Calculations on Bi12SiO20 (I23) with vdW-DF-cx yield a cell volume per atom of 15 Å3/atom. In experiments on Bi12SiO20 (I23), the volume is 15.63 Å³/atom (diffraction). With HSE06+D3, we obtain for vysotskite (PdS) (P42/m) a cell volume per atom of 17 Å3/atom. Measurements on it find a volume of 17.07 Å³/atom (diffraction). With GGA-PBE, we obtain for Ni2Mo3O8 (P63mc) a cell volume per atom of 11 Å3/atom. Calculations on Li2In2GeSe6 (Cc) with BLYP yield a cell volume per atom of 30 Å3/atom. As measured, it has a volume of 25.68 Å³/atom (296 K, diffraction). With r²SCAN, we obtain for orthorhombic perovskite TmFeO3 a cell volume per atom of 11 Å3/atom. As measured, TmFeO3 (Pnma) has a volume of 11.10 Å³/atom (diffraction). Calculations on C1b MnNiSb with B3LYP yield a cell volume per atom of 18 Å3/atom. Measurements on MnNiSb (F-43m) find a volume of 17.35 Å³/atom (diffraction). With vdW-DF-cx, we obtain for LaTe3 (Cmcm) a cell volume per atom of 31 Å3/atom. Calculations on BaSnS2 (P21/c) with optB86b-vdW yield a cell volume per atom of 29 Å3/atom. As measured, it has a volume of 28.57 Å³/atom (diffraction). Calculations on brownmillerite Sr2Co2O5 (Ima2) with optB88-vdW yield a cell volume per atom of 13 Å3/atom. As measured, Sr2Co2O5 (Ima2) has a volume of 13.36 Å³/atom (diffraction). Calculations on K3NaSn3Se8 (P4/nbm) with r2SCAN+D3 yield a cell volume per atom of 30 Å3/atom. Calculations on HoPO4 (I41/amd) with BLYP yield a cell volume per atom of 12 Å3/atom. When it is measured, the volume is 11.86 Å³/atom (diffraction). With LDA, we obtain for rutile MgF2 (P42/mnm) a cell volume per atom of 10 Å3/atom. As measured, it has a volume of 10.87 Å³/atom (diffraction).